First-principles data

PBE run on NiCaGe in Pnma finished: volume = 18.2 Å³/atom
PBE run on Sn7Pd3Sb2 in P3m1 finished: volume = 25.2 Å³/atom
r2SCAN run on Nb5Zr3Mg in I4mm finished: volume = 20.3 Å³/atom
r2SCANh run on ScCu3Ba4O8 in I4/mmm finished: volume = 15.8 Å³/atom
r2SCAN run on HgB2S4 in I-4 finished: volume = 17.3 Å³/atom
r2SCAN+U run on MnRbO2 in I-42d finished: volume = 16.9 Å³/atom
r2SCAN+rVV10 run on RbFeSBr2 in Pbcm finished: volume = 30.2 Å³/atom
HSE06 run on AlTlO2 in P213 finished: volume = 15.7 Å³/atom; vs lab value: AlTlO2 (R-3m): volume 14.90 Å³/atom (diffraction)
r2SCAN run on Cu4Gd3Ge4 in Immm finished: volume = 17.8 Å³/atom
r2SCAN run on ReBaF6 in R-3 finished: volume = 14.4 Å³/atom
PBE run on Fe2Ba4S4I5 in I4/m finished: volume = 33.1 Å³/atom; vs lab value: volume 32.34 Å³/atom (153 K, diffraction)
PBE run on Zr2NiNaF11 in C2/m finished: volume = 14.6 Å³/atom; vs lab value: volume 13.85 Å³/atom (293 K, diffraction)
r2SCAN run on Bi3AsO6 in R-3m finished: volume = 17.9 Å³/atom
r2SCAN run on AlAuBa2Si2 in P-6m2 finished: volume = 27.7 Å³/atom
r2SCAN+rVV10 run on Ag2NaCsTe2 in P-3m1 finished: volume = 30.3 Å³/atom
r2SCAN+rVV10 run on Bi2HgSe4 in C2/m finished: volume = 30.4 Å³/atom
r2SCAN run on Ti2CoS4 in Fd-3m finished: volume = 18.1 Å³/atom
r2SCAN run on Au7Rb2As4 in C2 finished: volume = 27.6 Å³/atom
r2SCAN run on Nb2MoOs in Fm-3m finished: volume = 16.3 Å³/atom
r2SCAN+rVV10 run on Ga2HfS4 in P63/mmc finished: volume = 21.9 Å³/atom
PBE run on AgEuP in P63/mmc finished: volume = 22.3 Å³/atom; vs lab value: volume 22.46 Å³/atom (diffraction)
r2SCAN run on Ni2EuSi2 in I4/mmm finished: volume = 15.6 Å³/atom
PBE run on Eu2O2Br in C2/m finished: volume = 21.2 Å³/atom
PBEsol run on CoK2H7 in P63mc finished: volume = 11.6 Å³/atom